Simulation summary

Task: estimate the DFT-LDA result for PtSn₄ intermetallic (space group Ccce).
Answer: E_form -0.32 eV atom⁻¹

Task: estimate the PET-OMat-S (machine-learned potential) result for niobium nitride (Nb₂N₃) (space group P3̄m1).
Answer: compression modulus 296 GPa
In experiments on Nb2N3 (Pnma), the bulk modulus is 300 GPa (compression in a diamond anvil cell).

Q: What does HSE06@PBE give for BiNa₂O₆Sb (space group R3)?
A: The calculated lowest direct band-gap energy E_dir is 2.995 eV.

Task: estimate the r2SCAN+rVV10 result for SeTe₃WZr (space group P3m1) (-2.25% uniaxial strain along [1-100]).
Answer: electronic DOS in a window of about ±0.2 eV centered on the Fermi energy 0.293 states/eV per atom

Q: What does GGA-PBEsol give for WZ indium monoarsenide (-0.5% biaxial strain in the (0001) plane)?
A: The out-of-plane strain normal to (0001) is 0.285 %.

Task: estimate the RPBE result for zinc-blende ZnSe (-1% biaxial strain in the (001) plane).
Answer: calculated lowest direct band-gap energy E_dir 1.238 eV
Experiment gives ZnSe (F-43m) a band gap of 2.7 eV (p-type).

Q: What does GGA-PBEsol give for magnesium tantalum oxide (MgTaO₃) (space group Pm3̄m)?
A: The E_form is -2.33 eV atom⁻¹.

Task: estimate the DFT-LDA result for body-centered tetragonal indium metal.
Answer: electronic DOS in a window of about ±0.2 eV centered on the Fermi energy 0.462 states/eV per atom, C11 47.24 GPa, C12 49.51 GPa, C13 48.82 GPa, C33 47.25 GPa and C44 10.77 GPa
In the lab, it shows a C11 of 44.5 GPa (single crystal, 293 K), a C12 of 40.06 GPa (tetragonal, single crystal, 300 K, adiabatic), a C13 of 40.4 GPa (tetragonal, single crystal, 300 K, adiabatic), a C33 of 44.4 GPa (single crystal, 293 K) and a C44 of 6.5 GPa (single crystal).

Task: estimate the rev-vdW-DF2 result for WMoSe2Te2 (space group P3m1) (+0.75% uniaxial strain along [11-20]) (remark: doubtful).
Answer: me* 0.56 m0

Task: estimate the r²SCAN result for TaMnCoAl intermetallic (space group F4̄3m).
Answer: calculated band gap 0.42 eV

Q: What does PET-OMAD-S (machine-learned potential) give for zirconium molybdenum nitride (ZrMo₅N₆) (space group C2/m)?
A: The average volume per atom is 10.1 Å³/atom.

Task: estimate the PBE0 result for K3RbNa4Se4 (space group P-43m).
Answer: calculated lowest direct band-gap energy E_dir 3.674 eV

Task: estimate the GGA-PBEsol result for Fe₂PtPd intermetallic (space group Pmmm).
Answer: magnetic moment per atom 1.62 μB per atom

Q: What does r2SCAN+D3(BJ)-ATM give for ordered W₀.₅Mo₀.₅Se₂ (space group P6̄m2)?
A: The lowest optical-branch frequency at the BZ center (negative for an imaginary mode) is 22.04 1/cm, the average high-frequency dielectric constant is 12.20 and the static refractive index n(0) averaged over directions is 3.493.

Task: estimate the GGA-PBE result for ordered Ta₀.₅Nb₀.₅C (space group R3̄m) (-3% biaxial strain in the (0001) plane).
Answer: unit cell dimension a 3.072 Å, lattice constant c 15.87 Å, density 11.44 g/cm3, average nearest-neighbor distance ⟨dNN⟩ 2.207 Å, min. Ta–1NN distance 2.202 Å and maximum distance from Ta to its first-shell neighbors 2.202 Å

Task: estimate the GGA-PBEsol result for indium gallium oxide (InGaO₃) (space group Cm) (+1.5% uniaxial strain along [010]).
Answer: unit cell dimension a 12.13 Å, b lattice parameter 3.227 Å, lattice constant c 6.418 Å, density 6.401 g/cm3, average nearest-neighbor distance ⟨dNN⟩ 1.958 Å and min. Ga–1NN distance 1.883 Å

Task: estimate the GGA-PBE result for ordered ZnSe₀.₂₅Te₀.₇₅ (space group P3m1).
Answer: density 5.353 g/cm3, average nearest-neighbor distance ⟨dNN⟩ 2.602 Å, unit cell dimension a 4.289 Å, lattice constant c 14.08 Å and average nearest-neighbor distance at the 4-coordinate Zn site 2.632 Å

Q: What does GGA-PBEsol give for lead zinc tin sulfide (Pb₃ZnSnS₅) (space group I4mm)?
A: The average volume per atom is 24.0 Å³/atom.

Q: What does DFT-LDA give for manganese cobalt mercury germanide (Mn₂Co₄HgGe) (space group R3̄m)?
A: The E_form is 0.04 eV atom⁻¹.

Task: estimate the PET-OMAD-S (machine-learned potential) result for CHf₅N₄ (space group R3̄m) (-3.6% biaxial strain in the (0001) plane).
Answer: strain energy 43.93 meV/atom and ⟨σ∥⟩ (tension positive) -17.03 GPa

Task: estimate the GGA-PBEsol result for lead zirconate titanate 50/50 (space group P4mm) (remark: doubtful).
Answer: me* 0.91 m0

Task: estimate the r²SCAN result for GeSc₂Se₂Te₂ (space group Imm2).
Answer: E_form -1.13 eV atom⁻¹

Task: estimate the DFT-LDA result for B1 hafnium(III) nitride.
Answer: compression modulus 305 GPa
Experiment gives it a bulk modulus of 260 GPa.

Task: estimate the LAK result for Cl₃Ge₂I₃Rb₂ (space group Pmmm) (remark: doubtful: the gap is so narrow that the bands may be inverted).
Answer: me* 0.07 m0

Task: estimate the GGA-PBE result for SnSi7C4Ge4 (space group P3m1) (-0.8% biaxial strain in the (0001) plane).
Answer: electronic DOS in a window of about ±0.4 eV centered on the Fermi energy 0.152 states/eV per atom

Q: What does MACE-MPA-0 (machine-learned potential) give for Sr2TiNbO6 (space group P4/mmm) (-0.8% biaxial strain in the (110) plane)?
A: The average volume per atom is 12.9 Å³/atom.

Q: What does GGA-PBEsol give for potassium thallium bismuth chloride (K₂TlBiCl₆) (space group Fm3̄m)?
A: The E_form is -1.35 eV atom⁻¹.

Q: What does DFT-LDA give for Sn2GeC (space group P-4m2) (at 6 GPa)?
A: The average volume per atom is 20.2 Å³/atom.

Task: estimate the GGA-PBE result for spinel CuGa2O4 (space group Fd-3m).
Answer: density 5.892 g/cm3, average nearest-neighbor distance ⟨dNN⟩ 2.003 Å, unit cell dimension a 8.443 Å and average nearest-neighbor distance at the 4-coordinate Cu site 1.997 Å
Experimentally, CuGa2O4 (Fd-3m) has a density of 6.17 g/cm³ (spinel, X-ray density) and a = 8.31 Å (spinel).

Q: What does GGA-PBEsol give for Mg3SeTe2 (space group Imm2) (+3% uniaxial strain along [100], other dimensions held)?
A: The calculated band gap is 2.05 eV.

Q: What does GGA-PBEsol give for Cs2AgBiBr6 (space group Fm-3m) (-0.75% uniaxial strain along [111])?
A: The low-frequency dielectric constant is 15.0.

Task: estimate the GGA-PBEsol result for Rb2TlBiCl6 (space group Fm-3m).
Answer: unit cell dimension a 11.27 Å, density 3.701 g/cm3 and average nearest-neighbor distance ⟨dNN⟩ 2.971 Å